Measurements on bulk GaAs0.6P0.4 (alloy, F-43m) find a band gap of 1.91 eV (300 K). When the (100) surface of Ga5P2As3 in Imm2 (5.9 Å film) is calculated with GGA-PBEsol, the calculated electronic band gap is 0.21 eV. When the (100) surface of Ti3MoSi2C6 in C2 (14.5 Å film) is calculated with r2SCAN+D3(BJ)-ATM, the calculated electronic band gap is 0.00 eV. When Cd2SSe in P-4m2 is calculated with HSE06@PBE, the calculated electronic band gap is 1.63 eV. When RbTlCl3 in Fm-3m is calculated with MS2, the calculated electronic band gap is 1.05 eV.